Computed values

DFT-PBEsol predicts that MgTiB4 (space group Pmmm) has a bulk modulus of 203 GPa.

PET-OMAD-S (machine-learned potential) gives PbSb2O6-type strontium metaantimonate (space group #162) a bulk modulus of 93 GPa.

DFT-PBEsol predicts that Bi2LuO4I (space group #123) has a bulk modulus of 76 GPa.

DFT-r2SCAN gives Hf3ZrN4 (space group P-6m2) a bulk modulus of 272 GPa.

RPBE gives Mg5Cd (space group P-62m) a bulk modulus of 38 GPa.

PET-OMAD-S (machine-learned potential) gives rocksalt potassium iodide (at 2 GPa) a bulk modulus of 21 GPa. In experiments on KI (Fm-3m) at ambient pressure, the bulk modulus is 11.6 GPa (275 K, isothermal).

PET-OMat-S (machine-learned potential) predicts that NbHfCSi (space group #123) has a bulk modulus of 159 GPa.

DFT-PBEsol gives BeCdSeTe (space group #156) a bulk modulus of 50 GPa.

DFT-PBEsol gives Pt4Lu3YSb4 (space group #215) a bulk modulus of 114 GPa.

DFT-PBEsol gives BiSnK (space group #186) a bulk modulus of 21 GPa.

DFT-r2SCAN gives NiIn2 (space group #140) a bulk modulus of 77 GPa.

MACE-MPA-0+D3(BJ) (machine-learned potential) predicts that GaBP2 (space group #156) has a bulk modulus of 107 GPa.

DFT (LDA) gives sphalerite (zinc sulfide) (at 10 GPa) a bulk modulus of 130 GPa. As measured, ZnS (sphalerite, F-43m) at ambient pressure has a bulk modulus of 76.9 GPa.

DFT-PBEsol gives L10 CuAu (at 6 GPa) a bulk modulus of 203 GPa. As measured, CuAu (alloy, Fm-3m) at ambient pressure has a bulk modulus of 163 GPa ((C11+2C12)/3 from measured elastic constants).

DFT-PBEsol gives VTi2CN2 (space group #107) a bulk modulus of 300 GPa.

DFT-PBEsol predicts that rocksalt zirconium nitride (at 5 GPa) has a bulk modulus of 292 GPa. In the lab, ZrN (Fm-3m) at ambient pressure shows a bulk modulus of 248 GPa.

DFT-PBEsol predicts that zincblende zinc telluride has a bulk modulus of 52 GPa. When ZnTe (F-43m) is measured, the bulk modulus is 51 GPa (cubic ZnS type, mean cation polyhedral modulus, equals crystal's by symmetry).

DFT-PBEsol gives TiPbS3 (space group #99) a bulk modulus of 32 GPa.

DFT-PBEsol predicts that SrMg (space group #221) has a bulk modulus of 21 GPa.

DFT-PBEsol predicts that AlYN2 (space group #156) has a bulk modulus of 138 GPa.

PET-OMAD-S (machine-learned potential) gives ordered GaSb0.75P0.25 (space group #215) a bulk modulus of 54 GPa.

DFT-PBEsol gives Mo2TaTi (space group #225) a bulk modulus of 214 GPa.

DFT-PBEsol predicts that lead telluride (space group #187) has a bulk modulus of 39 GPa. In the lab, PbTe (NaCl type, Fm-3m) shows a bulk modulus of 41.1 GPa (single crystal, 298 K, ultrasonic).

DFT-r2SCAN gives Al2CuNi (space group #123) a bulk modulus of 156 GPa.

DFT-PBEsol predicts that body-centered cubic rubidium (at 6 GPa) has a bulk modulus of 19 GPa. Experimentally, Rb (cubic, Im-3m) at ambient pressure has a bulk modulus of 2.6 GPa (298 K).

PET-OMAD-S (machine-learned potential) predicts that TaYS4 (space group #13) has a bulk modulus of 78 GPa.

PET-OMAD-S (machine-learned potential) gives L21 AlRu2Nb (at 3 GPa) a bulk modulus of 243 GPa.

DFT-PBEsol gives HfTaC (space group R3m) a bulk modulus of 197 GPa.

PET-MAD-S 1.6 (machine-learned potential) predicts that Al3P2As (space group #119) has a bulk modulus of 75 GPa.

DFT-PBEsol predicts that K2BrF (space group #123) has a bulk modulus of 19 GPa.

PET-OMAD-S (machine-learned potential) gives 2H-CuYO2 (space group #194) a bulk modulus of 124 GPa.

DFT-PBEsol gives greenockite (cadmium sulfide) (at 3 GPa) a bulk modulus of 75 GPa. Measurements on CdS (P63mc) at ambient pressure find a bulk modulus of 61.5 GPa.